Calculations on Nb2W3C2N3 (space group No. 187) with MACE-MPA-0 (machine-learned potential) yield a C44 of 76.26 GPa, a ν_VRH of 0.344, an isotropic aggregate V_P of 6.099 km s⁻¹, a v_t (polycrystal) of 2.974 km s⁻¹ and a θ_D from elastic constants of 455.1 K.
Calculations on HfZrTiN3 (space group Imm2) with PBEsol yield a heat of formation of -1.93 eV/atom.
With PET-MAD-S 1.6 (machine-learned potential), we obtain for K2AgSbS4 (space group No. 70) a frequency of the lowest Γ-point optical mode (negative values denote imaginary frequencies) of -28.18 cm⁻¹.
With HSE06@PBE, we obtain for Mo4S3Se3Te2 (space group No. 6) ((001)-plane biaxial strain: -3%) a computed smallest valence-to-conduction band gap at the same k-point of 1.280 eV.
With PBEsol, we obtain for a sheet of In8Te2Se5S (+1.5% uniaxial strain in its plane, at right angles to a shortest lattice vector) an effective mass of electrons of 0.17 m0.
With PBEsol, we obtain for MoSiC2 (space group No. 115) ((001)-plane biaxial strain: +1%) a cell volume per atom of 11.7 A^3/atom.
Calculations on BaSrHf2O6 (space group No. 123) (+2% strain along [001], no Poisson relaxation) with PBEsol yield an effective mass of electrons of 0.48 m0.
With PBE, we obtain for Pt3Cu (space group No. 47) a longest Cu–neighbour distance in the first coordination sphere of 2.766 Å.
Calculations on WPtSi (space group No. 38) with PBE yield a cell volume per atom of 15.0 A^3/atom.
Calculations on 4H-SiC (at 5 GPa) with PBEsol (remark: without LO-TO splitting) yield a top zone-centre optical mode of 926 cm⁻¹. In the lab, SiC (3-layer polytype, F-43m) at ambient pressure shows a highest zone-centre phonon of 795 cm⁻¹ (Raman).
With PBE, we obtain for YSc2InN4 (space group No. 119) ((001)-plane biaxial strain: +1%) an out-of-plane strain ε_⊥ for the (001) orientation of -0.682 %.
With LDA, we obtain for NbSiCSn (space group P3m1) an average DOS within approximately ±0.4 eV of the Fermi level of 0.592 states/eV per atom.